AuCu3-type YIn3 in Pm-3m by r2SCAN -> density 7.32 g/cm³, energy above competing phases -95 meV/atom, cohesive energy 3.36 eV/atom, states at Fermi level 0.49 per eV per atom
Mn$_{2}$Co$_{3}$Al in Cmmm, elements: Co and Mn by r2SCAN -> energy of the cheapest swap of Co and Mn 0.15 eV
β-K2SO4-type thallium selenate by r2SCAN -> hole self-trapping energy 0.897 eV, depth of the self-trapped hole's level 2.08 eV
CaZn2N2 in P-3m1 by r2SCAN+rVV10 -> calculated band gap 1.1 eV; vs measured: band gap 1.9 eV (crystalline CaZn2N2, powder, 300 K, optical absorption)
Hf$_{3}$Ni$_{4}$As$_{4}$ in Immm by r2SCAN -> bulk modulus 164 GPa
CdAl$_{4}$P$_{4}$Se in R3m by HSE06 -> calculated least direct gap 3.09 eV
NbCoAs in Pnma by PBEsol -> bulk modulus 230 GPa
ZrGe$_{2}$O$_{6}$ in P$\bar{3}$1m, neutral vacant O site by r2SCAN with the RPA's correction -> energy of a vacancy of O with the RPA's correction 5.33 eV
ordered Mg$_{0.5}$Hg$_{0.5}$SnP$_{2}$ in I$\bar{4}$ by an optimally tuned hybrid (PBE-based, with a spin-orbit correction) -> calculated excess of the least direct gap over the band gap, by the optimally tuned hybrid 0.00 eV
Fe$_{4}$Ni$_{15}$As (42$\bar{1}$) surface in C2/m, slab: large by r2SCAN -> adsorption energy of H2O by r2SCAN -0.53 eV, adsorption energy of NH3 by r2SCAN -0.92 eV, adsorption energy of H2O less that of NH3 by r2SCAN 0.393 eV
NbCoRu in I4mm, (110) surface, sites: 1 by RPA, on RPBE's structures -> adsorption energy of H in the RPA -0.69 eV
Bi$_{3}$AsSe$_{3}$ in P2$_{1}$/m by HSE06 -> calculated least direct gap 0.84 eV, calculated band gap with spin-orbit coupling 0.24 eV
Bi$_{2}$Ge$_{2}$S$_{5}$ in P$\bar{3}$m1 by vdW-DF-cx -> elongation of the equilibrium shape 1, flatness of the equilibrium shape 2.79, share of the equilibrium shape on its main form of face 56 %, mean surface energy of the equilibrium shape 0.29 J/m², formation energy of a 5 nm particle -0.279 eV per atom, sphericity of the equilibrium shape 0.76
spinel HgAl$_{2}$S$_{4}$ by r2SCAN -> calculated least direct gap 1.75 eV
KGaGeSe$_{4}$ in Pnnm by r2SCAN+rVV10 -> bulk modulus 19 GPa
CoSn15Te16 in P1, (110) surface by r2SCAN+rVV10 -> surface energy 0.4 J/m²
ordered Zr$_{0.125}$Ti$_{0.875}$V$_{2}$O$_{7}$ in R$\bar{3}$ by r2SCAN -> density 2.85 g/cm³, energy above competing phases 0 meV/atom, cohesive energy 6.17 eV/atom
calcium chromite spinel by r2SCAN+U -> volume 12 Å³ per atom; vs measured: CaCr2O4 (Pmmn): volume 11.79 Å³/atom (diffraction)
La6MgCo2 in Immm, (100) surface, no spin by r2SCAN -> work function 2.8 eV
zinc blende cadmium telluride in F$\bar{4}$3m by HSE06 -> magnetic moment 0.0 μB per atom
TiPt12In3 in P4/mmm by r2SCAN -> density 17.86 g/cm³, energy above competing phases 0 meV/atom, cohesive energy 5.58 eV/atom, states at Fermi level 0.68 per eV per atom
DyHf$_{4}$O$_{2}$N$_{4}$ (010) surface in Cmcm by r2SCAN -> work function 4.6 eV
BiIn$_{2}$GaS$_{6}$ in P2$_{1}$/m, Zn at an interstitial site by the study of a defect in DD-RSH-CAM (with r2SCAN+rVV10's lattice and size correction) -> defect's donor level by DD-RSH-CAM, below the conduction-band bottom 0.87 eV, defect's deepest level by DD-RSH-CAM, from the nearer band edge 0.87 eV
delafossite CuScO2 in R-3m, (01-12) surface by r2SCAN -> surface energy 0.9 J/m²
MnCd$_{12}$As$_{23}$ in P1 by r2SCAN+rVV10 -> volume 25 Å³ per atom
TiFeB$_{3}$ in Cmcm by r2SCAN -> magnetic moment 0.0 μB per atom
NbV2O6 in P1 by r2SCAN+U -> density 4.69 g/cm³, energy above competing phases 69 meV/atom
Ti4NbIn3 in I4/mmm, (112) surface by r2SCAN -> work function 4.0 eV
ScZr$_{3}$Sb$_{2}$ in I4mm by r2SCAN -> elongation of the equilibrium shape 1, flatness of the equilibrium shape 1.157, mean surface energy of the equilibrium shape 1.27 J/m², formation energy of a 5 nm particle -0.555 eV per atom, sphericity of the equilibrium shape 0.92
Ti$_{18}$BC$_{15}$ in C2/m by r2SCAN -> formation energy -1.0 eV per atom
ErMgAu in P$\bar{6}$2m by r2SCAN (remark: 4f moments left out) -> magnetic moment 0.0 μB per atom
La4Ni3Ge in Pmm2 by r2SCAN -> shear modulus 16 GPa, Young's modulus 45 GPa